Simulation summary

Compound & Symmetry & Theory & Bulk modulus [GPa] & experiment \\
\hline
hexagonal Al2Fe3Ge & No. 194 & DFT-r2SCAN & 143 & - \\
Mn2Co2NiRhAl2 & P-4m2 & DFT-r2SCAN & 181 & - \\
tetragonal europium hydride bromide & No. 129 & DFT-r2SCAN & 38 & - \\
monoclinic C7H5ONS & No. 4 & r2SCAN+rVV10 & 12 & - \\
monoclinic Y6Ge2PS3 & No. 12 & DFT-r2SCAN & 81 & - \\
BiZn2VO6 & P-1 & DFT-r2SCAN & 83 & - \\
cubic ZnCuPtHf & No. 216 & DFT-r2SCAN & 168 & - \\
trigonal AlCaSiH & No. 156 & DFT-r2SCAN & 58 & - \\
orthorhombic Zn6CuPd5 & No. 65 & DFT-r2SCAN & 155 & - \\
monoclinic PdBa2P2 & No. 12 & r2SCAN+rVV10 & 58 & - \\
tetragonal FeSrGe3 & No. 107 & DFT-r2SCAN & 69 & - \\
orthorhombic ZrHfP & No. 62 & DFT-r2SCAN & 136 & - \\
Ca2AgGaF8 & Cmmm & DFT-r2SCAN & 74 & - \\
tetragonal IrRuMn2 & No. 123 & DFT-r2SCAN & 208 & - \\
hexagonal Ag2Y6Ge & No. 189 & DFT-r2SCAN & 59 & - \\
triclinic VGa2MgO6 & No. 1 & r2SCAN+U & 200 & - \\
orthorhombic Ti4BN2 & No. 63 & DFT-r2SCAN & 232 & - \\
tetragonal Ag3La2Sr & No. 123 & DFT-r2SCAN & 44 & - \\
C12H8FeN4S2 & C2/c & r2SCAN+rVV10 & 26 & - \\
tetragonal PbCa & No. 123 & DFT-r2SCAN & 39 & - \\
monoclinic ZnH2Se2O8 & No. 14 & DFT-r2SCAN & 37 & - \\
tetragonal Cd2Ge7O16 & No. 117 & DFT-r2SCAN & 131 & - \\
Ag2AuSnSe4 & I-42m & r2SCAN+rVV10 & 55 & - \\
rhombohedral Rh3Sr & No. 166 & DFT-r2SCAN & 128 & - \\
monoclinic TaTiTe4 & No. 10 & r2SCAN+rVV10 & 33 & - \\
tetragonal Sn4AgRh & No. 140 & DFT-r2SCAN & 83 & - \\
orthorhombic Na2Ge2S5 & No. 63 & DFT-r2SCAN & 20 & - \\
hexagonal AlMgCe3S7 & No. 173 & DFT-r2SCAN & 57 & - \\
hexagonal Mn6Si2B & No. 189 & DFT-r2SCAN & 133 & - \\
CaCu3Ti4O12 & Im-3 & DFT-r2SCAN & 228 & bulk modulus 212 GPa (powder, energy-dispersive X-ray diffraction to 46 GPa at room temperature) \\
orthorhombic W3Ta & No. 65 & DFT-r2SCAN & 289 & - \\
tetragonal MgAg2SiS4 & No. 82 & DFT-r2SCAN & 63 & - \\